How well do first-principles methods describe β-CaCr2O4?

Formation energy: calculated: DFT (r2SCAN) -2.727 eV/atom; PBE+U -2.699 eV/atom; r²SCAN+U -2.709 eV/atom | expt.: -1830 kJ/mol, or -2.71 eV/atom (formation enthalpy, 298 K, thermochemical tables)
Bulk modulus: calculated: DFT (r2SCAN) 195 GPa; r²SCAN+U 194 GPa | expt.: 183 GPa (295 K, synchrotron X-ray diffraction to 16.2 GPa)
Thermal expansion at 300 K: calculated: hybrid DFT (HSE06) 7.5 10⁻⁶/K; hybrid HSE06, quasi-harmonic to first order 7.3 10⁻⁶/K | expt.: 9.47 10⁻⁶/K (301 to 973 K, high-temperature synchrotron X-ray diffraction)
Volume: calculated: PBE+U 10.74 Å³/atom; DFT (r2SCAN) 10.2 Å³/atom; r²SCAN+U 10.25 Å³/atom | expt.: 10.23 Å³/atom (diffraction)
Density: calculated: r²SCAN+U 4.82 g/cm³; DFT (r2SCAN) 4.84 g/cm³ | expt.: 4.87 g/cm³ (β)